We ran GFN1-xTB (tight binding) on CoNi3Si8 (Pm-3m) (-0.5% biaxial strain in the (001) plane) and found that its volume is 14.5 Å³ per atom. When MoRu<sub>3</sub> (P-6m2) (+1.5% uniaxial strain parallel to [11-20]) is calculated with PET-OMat-S (machine-learned potential), the volume is 14.3 Å³ per atom. When YV4Al8 (I4/mmm) is calculated with PBE, the volume is 16.6 Å³ per atom. When Y<sub>2</sub>ZrO<sub>5</sub> (C2/c) is calculated with PBE, the volume is 14.5 Å³ per atom. When ferroelectric orthorhombic hafnium oxide is calculated with optB88-vdW, the volume is 11.3 Å³ per atom. As measured, HfO2 (P21/c) has a volume of 11.53 Å³/atom (diffraction). We ran PBEsol on MnFe<sub>2</sub>PtCo<sub>8</sub> (Pmm2) and found that its volume is 10.9 Å³ per atom. When CsTlAs2F12 (P-1) is calculated with PBEsol, the volume is 16.3 Å³ per atom. We ran PET-OMat-S (machine-learned potential) on Zn4S2SeTe (P3m1) and found that its volume is 23.3 Å³ per atom. We ran PBE+D3(BJ) on Ga4Se3S (R3m) (+1.6% biaxial strain in the (0001) plane) and found that its volume is 24.1 Å³ per atom. When HfGeO4 (I-4m2) is calculated with LDA, the volume is 12.0 Å³ per atom. In experiments on HfGeO4 (I41/a), the volume is 10.34 Å³/atom (diffraction). When Sc3P2 (P4/m) (-0.5% biaxial strain in the (001) plane) is calculated with PBE, the volume is 19.1 Å³ per atom. We ran rVV10 on ordered WSe<sub>0.25</sub>Te<sub>1.75</sub> (Pm) and found that its volume is 26.0 Å³ per atom. We ran CHGNet 0.3.0 (machine-learned potential) on Ba<sub>2</sub>MnVO<sub>6</sub> (Pmm2) ((001)-plane biaxial strain: -1.5%) and found that its volume is 13.4 Å³ per atom. When barium aluminum tantalate (P4/mmm) is calculated with PET-OMat-S (machine-learned potential), the volume is 13.2 Å³ per atom. When scandium aluminate (R-3c) (at 5 gigapascals) is calculated with rigid-ion Morse (force field), the volume is 9.6 Å³ per atom. In the lab, ScAlO3 (Pnma) at ambient pressure shows a volume of 9.30 Å³/atom (diffraction). When ordered Ba<sub>0.5</sub>Ca<sub>0.5</sub>Sb<sub>2</sub> (Pm) ((001)-plane biaxial strain: +0.8%) is calculated with PBE, the volume is 33.1 Å³ per atom. When YLaAl2O6 (P21/c) is calculated with r²SCAN, the volume is 13.2 Å³ per atom. We ran PBE on YPt<sub>2</sub>Ga<sub>2</sub> (I4/mmm) ((110)-plane biaxial strain: -3%) and found that its volume is 18.6 Å³ per atom. We ran PBE on cesium niobate (Amm2) and found that its volume is 19.3 Å³ per atom. Measurements on CsNbO3 (P21/c) find a volume of 18.67 Å³/atom (diffraction). When Sn4GeSeTe4 (R3m) (at 1.5 GPa) is calculated with PET-OMat-S (machine-learned potential), the volume is 29.8 Å³ per atom. When β′-MgAg is calculated with r²SCAN, the volume is 18.1 Å³ per atom. In the lab, it shows a volume of 17.64 Å³/atom (diffraction). When Au<sub>2</sub>AgSn (P-6m2) ((0001)-plane biaxial strain: +0.8%) is calculated with PBEsol, the volume is 21.4 Å³ per atom. When BaSrTi2O6 (P4/mmm) (+1.2% biaxial strain in the (110) plane) is calculated with PBEsol, the volume is 12.4 Å³ per atom. When W<sub>3</sub>SnS<sub>6</sub>Se<sub>2</sub> (Pm) is calculated with GFN1-xTB (tight binding), the volume is 18.0 Å³ per atom.